Simulation summary

formula	symmetry	case	method	remark	result	measured
ScSiSe3	-	substitutional Tl on the Si site in a sheet, substituted fraction x = 1/8	r²SCAN+D3(BJ)	-	net magnetic moment of the simulation cell (spin only) 1 μB; largest local spin magnetic moment μ_spin 0.158 μB	-
GeAs2Te4	R-3m	V substituting for Te (3-fold site), 1 in 16	GAM	doubtful: the moment doesn't fit the electron count, so bands are partly filled on this k-mesh	net magnetic moment of the simulation cell (spin only) 2.611 μB; largest local spin magnetic moment μ_spin 2.462 μB	-
BaBF5	Pmn21	Si substituting for B, 1 in 4	PBEsol	-	net magnetic moment of the simulation cell (spin only) 1 μB; largest local spin magnetic moment μ_spin 0.162 μB	-
pentavanadium octasulfide (V5S8)	C2/m	substitutional Re on the S site (site 1 of 3), substituted fraction x = 1/16	r²SCAN	doubtful	net magnetic moment of the simulation cell (spin only) 11.01 μB; largest local spin magnetic moment μ_spin 1.824 μB	-
AlB3N4	P-43m	neutral N interstitial, 32-atom cell	PBEsol	-	net magnetic moment of the simulation cell (spin only) 0.978 μB; largest local spin magnetic moment μ_spin 0.312 μB	-
Cu3N	Pm-3m	Mo substituting for Cu, 1 in 24	WC	doubtful: the moment doesn't fit the electron count, so bands are partly filled on this k-mesh	net magnetic moment of the simulation cell (spin only) 1.242 μB; largest local spin magnetic moment μ_spin 0.851 μB	-
K2MoO2S2	C2/c	neutral Mo interstitial, 28-atom cell	r²SCAN	-	net magnetic moment of the simulation cell (spin only) 2 μB; largest local spin magnetic moment μ_spin 1.676 μB	-
PdCo	P3m1	-	HSE06	doubtful: the cells may be in different spin or electronic states, so their differences needn't come from the stated change	net magnetic moment of the simulation cell (spin only) 27.82 μB; largest local spin magnetic moment μ_spin 2.384 μB	Co0.5Pd0.5 (alloy, Fm-3m): ordered moment 1.97 μB (for Co, magnetic diffuse neutron scattering)
Pd3Pt12Ru	P4/mmm	substitutional Co on the Pt site (site 3 of 5), substituted fraction x = 1/24	AM05	doubtful	net magnetic moment of the simulation cell (spin only) 3.673 μB	-
β-strontium orthosilicate	P21/c	substitutional Re on the Sr site (17-fold site), substituted fraction x = 1/16	r²SCAN	-	net magnetic moment of the simulation cell (spin only) 3 μB	-
silver bichromate (Ag2Cr2O7)	C2/m	substitutional Pb on the Ag site, substituted fraction x = 1/6	r²SCAN	-	net magnetic moment of the simulation cell (spin only) 1 μB; largest local spin magnetic moment μ_spin 0.268 μB	-
SnSi5N8	Pm	substitutional In on the Si site (site 5 of 5), substituted fraction x = 1/10	mBJ	-	net magnetic moment of the simulation cell (spin only) 1 μB; largest local spin magnetic moment μ_spin 0.564 μB	-